Calculated properties

- Ba2CuO2F2 (space group I4/mmm), +1.8% shear strain between [110] and [001]: PBEsol average DOS within approximately ±0.2 eV of the Fermi level 0.105 states/eV per atom, elastic strain energy 0.401 meV per atom, shear stress τ 0.458 GPa
- ZnRu₂V (space group P4/mmm, #123), -1.5% [110] uniaxial strain: vdW-DF-cx average DOS within approximately ±0.2 eV of the Fermi level 0.672 states/eV per atom, mean Fermi speed 3.587 10⁵ m/s, elastic strain energy 2.699 meV per atom, stress along the uniaxial loading direction (positive for tension) -4.162 GPa
- GaN (space group P42/mnm): HSE06 computed energy band gap 3.2 eV; vs experiment: GaN (hexagonal (C6v)): band gap 3.5 eV (single crystal, direct)
- WO₃ (space group Pbcn, #60), -0.5% [100] uniaxial strain: HSE06 (remark: doubtful: the cells may differ in a second way, such as a distortion that only some of them made, so their differences needn't come from the stated change) V/N 14 Å3/atom; vs experiment: unstrained WO3 (P21/c): volume 13.24 Å³/atom (diffraction)
- VSi (space group Pnma, #62): r2SCAN computed energy band gap 0.0 eV
- alpha-rhombohedral B, -0.75% [11-20] uniaxial strain: PBEsol elastic strain energy 0.596 meV per atom, stress along the uniaxial loading direction (positive for tension) -3.432 GPa
- BCl (space group P4₂/nmc, #137), pressure: 0.5 GPa: PET-OMat-S+D3(BJ) (machine-learned potential) (remark: without LO-TO splitting) top zone-centre optical mode 1377 cm⁻¹; vs experiment: BCl (P42/nmc) at ambient pressure: highest zone-centre phonon 1302 cm⁻¹ (Raman and infrared spectroscopy)
- BaInO3 (space group Pm-3m): TPSS average DOS within approximately ±0.4 eV of the Fermi level 0.921 states/eV per atom
- Al₃InZn (space group Cm, #8): PBEsol (remark: without LO-TO splitting) top zone-centre optical mode 343 cm⁻¹
- Y₄AsBi₂Sb (space group Cmmm, #65): LDA V/N 27 Å3/atom
- AgBaPSe₃ (space group P2₁/m, #11): PBEsol formation energy from the elements -0.7 eV atom⁻¹
- MgAl2HfO6 (space group R3): RPA@r2SCAN formation energy from the elements -3.4 eV atom⁻¹
- BaZnBiH (space group P3m1): PBEsol bulk modulus 42 GPa
- As₂Se₃ (space group P-3m1, #164): HSE06+D3 V/N 23 Å3/atom; vs experiment: As2Se3 (P21/c): volume 25.62 Å³/atom (diffraction)
- Ti₃S₂Se₃Te (space group P3m1, #156): r2SCAN+rVV10 average DOS within approximately ±0.2 eV of the Fermi level 0.288 states/eV per atom
- Pd₃NiRu₄P₄ (space group P-43m, #215): BEEF-vdW Hill-averaged shear modulus GH 76.04 GPa, Hill-averaged Young's modulus 202.4 GPa, frequency of the highest optical mode at Γ in the computed cell 396.5 cm⁻¹, energy of mixing ΔE_mix (reference states: RuPdP and RuNiP, both in space group F-43m) 11.34 meV per atom, Poisson's ratio (Voigt–Reuss–Hill average) 0.331, vL (polycrystal) 5.871 km/s
- TaScP₂ (space group P4/mmm, #123): PBEsol average DOS within approximately ±0.2 eV of the Fermi level 0.478 states/eV per atom, mean Fermi speed 6.933 10⁵ m/s, Hill-averaged shear modulus GH 82.90 GPa, Hill-averaged Young's modulus 210.3 GPa, C11 251.0 GPa, C12 159.7 GPa
- V₄HfSe₁₀ (space group P-3m1, #164): rVV10 computed energy band gap 0.0 eV
- AgBiSrSe₃ (space group Cmcm, #63): r2SCAN+D3(BJ) formation energy from the elements -1.0 eV atom⁻¹
- Al₄Ga₂PNAs₄ (space group Cm, #8): HSE06 computed energy band gap 1.1 eV
- Y₅Si (space group C2/m, #12): PET-OMat-S (machine-learned potential) V/N 30 Å3/atom
- Ga₅PAs₂Sb₂ (space group Imm2, #44): PBEsol lowest q = 0 optical phonon frequency ν_opt (minus sign if imaginary) 50.42 cm⁻¹, average lattice thermal conductivity at 300 K 17.25 W/(m K), orientation-averaged phonon thermal conductivity at 300 K for isotopically pure material 17.56 W/(m K)
- Zr2GaBi3 (space group P-4m2): PBEsol formation energy from the elements -0.4 eV atom⁻¹
- InYK₂O₄ (space group P2/m, #10): PBEsol formation energy from the elements -2.2 eV atom⁻¹